Computed values

Crystal  Symmetry  Case  Theory  Remark  Result  observed
Al6Se5S  Cm  neutral aluminum monovacancy (site 6 of 6), periodic cell with 36 atoms  PBE+D3(BJ)  -  mean outward NN displacement Δr around the defect -0.669 Å; maximum atomic displacement in the host lattice 1.196 Å  -
(110)-oriented CoPtNiAl3 surface  C2/m  9.7 Å thick film  DFT-PBE  -  E_surf 1.56 J m⁻²  -
IrPtSi2  P21/m  -  DFT-PBEsol  -  volume 14.5 Å³ per atom  -
(11-20)-oriented LiNbO3-type LiTaO3 surface  -  5.2 Å thick film  DFT-r2SCAN  -  calculated band gap Eg 4.44 eV  bulk LiTaO3 (R3c): band gap = 4.5 eV (UV absorption edge)
Si2GeSn  Pmm2  neutral interstitial tin, periodic cell with 32 atoms  DFT (LDA)  -  calculated gap between the highest occupied and lowest unoccupied levels 0.000 eV  -
(11-20)-oriented ScAlN2 surface  P3m1  8.4 Å thick film  DFT-PBEsol  doubtful: it includes the strain energy of another functional's geometry  E_surf 1.54 J m⁻²  -
TiTaSi4  F222  germanium atom occupying a silicon lattice site (14-fold site), 1 out of 24  DFT-r2SCAN  -  electronic density of states near the Fermi level (within about 0.4 eV) 0.261 states/eV per atom  -
GaSe  -  ultrathin sheet  DFT-PBE  -  valence band maximum below the vacuum level 5.82 eV  -
(11-20)-oriented Ga2AlP2Sb surface  P3m1  4.1 Å thick film  DFT-PBEsol  -  valence band maximum below the vacuum level 5.46 eV  -
GaAlO3  R32  cerium atom occupying an aluminum lattice site, 1 out of 8  MACE-MPA-0 (machine-learned potential)  -  substitution energy 1.04 eV  -
In4SbP3  P-43m  -  DFT-PBE  -  volume 28.8 Å³ per atom  -
1T-HfS2  -  titanium atom occupying a hafnium lattice site, 1 out of 9  PBE+D3(BJ)-ATM  -  substitution energy 0.97 eV  -
SrCaO2  P-6m2  (11-20) surface, 5.1 Å film  HSE06+D3(BJ)  -  conduction band minimum below the vacuum level 1.44 eV  -
(010)-oriented HfTi3N2 surface  Amm2  7.0 Å thick film  DFT-PBEsol  -  vacuum work function 3.64 eV  -
Al3Sn  I4/mmm  neutral aluminum monovacancy (site 2 of 2), 32-atom supercell, Al-rich conditions  PBE+D3(BJ)  doubtful: it includes the strain energy of another functional's geometry  ΔEf 0.19 eV  -
C15 ScAl2  Fd-3m  neutral Al-on-Sc antisite, 24-atom cell, Sc-rich  SevenNet-l3i5 (machine-learned potential)  -  ΔEf 2.36 eV  -